Calculated properties

- LuCu3BeS4 (space group Pc, #7): r2SCAN average volume per atom 17 Å^3/atom
- RbAg2NbS4 (space group C2, #5): r2SCAN+rVV10 average volume per atom 28 Å^3/atom
- Cs3FeCl5 (space group P2_1/m, #11): r2SCAN+U+rVV10 mass per unit volume 3.81 g/cc, decomposition energy (negative if stable) 29 meV atom⁻¹
- UNiSb2 (space group P4/nmm): r2SCAN mass per unit volume 10.03 g/cc, decomposition energy (negative if stable) 28 meV atom⁻¹, cohesive energy per atom 4.34 eV/atom, DOS at E_F 0.66 per eV per atom
- Na3Ir4Pd2B6 (space group C222): r2SCAN average volume per atom 14 Å^3/atom
- Hg2Fe3O2F7 (space group C2/m): r2SCAN+U net spin moment 0.0 μB/atom
- Co3Fe6Ga3O16 (space group Pm): r2SCAN+U max. atomic moment 3.98 μB, net magnetization 1.26 T, FM stabilisation energy against the most favourable competing order -33 meV per magnetic atom
- VFeB3 (space group Cmcm): r2SCAN bulk elastic modulus 277 GPa
- silica (space group I-42d, #122): r2SCAN average volume per atom 14 Å^3/atom; vs measured: SiO2 (P3121): volume = 12.58 Å³/atom (diffraction)
- rubidium hexafluorohafnate (space group R-3, #148): PBE0 average volume per atom 30 Å^3/atom; vs measured: Rb2HfF6 (P-3m1): volume = 17.43 Å³/atom (diffraction)
- CoBeSi (space group Fdd2, #43): r2SCAN net spin moment 0.0 μB/atom
- Al3CrO6 (space group R-3c, #167): r2SCAN+U mass per unit volume 4.31 g/cc, decomposition energy (negative if stable) 16 meV atom⁻¹
- Ta2MoRe (space group Fm-3m, #225): r2SCAN average volume per atom 16 Å^3/atom
- thallium indium disulfide (space group I-42d, #122): r2SCANh average volume per atom 29 Å^3/atom; vs measured: TlInS2 (P63/mmc): volume = 23.43 Å³/atom (diffraction)
- Cs2PbI2Cl2 (space group I4/mmm): r2SCAN+rVV10 net spin moment 0.0 μB/atom
- Li2(ClO2)(ClO4) (space group Pmn21): HSE06 theoretical band gap 5.1 eV
- barium hexafluorotitanate (space group R-3m, #166): r2SCAN+U average volume per atom 14 Å^3/atom
- LaLu2AcTe6 (space group Amm2, #38): r2SCAN ΔH_f -1.7 eV/atom
- Na2LaSbO (space group P4/mmm, #123): PBE average volume per atom 22 Å^3/atom
- Li3MnFe2O6 (space group C2/m): r2SCAN+U theoretical E_g^dir 0.95 eV
- silicon dicarbodiimide (space group P-4n2, #118): PBE net spin moment 0.0 μB/atom
- Cs2Pd3Se5 (space group P-6m2, #187): HSEsol average volume per atom 30 Å^3/atom
- RbSn (space group C2/c): r2SCAN ΔH_f -0.4 eV/atom
- Na2B4O6(C2O4) (space group Pm, #6): r2SCAN ΔH_f -2.1 eV/atom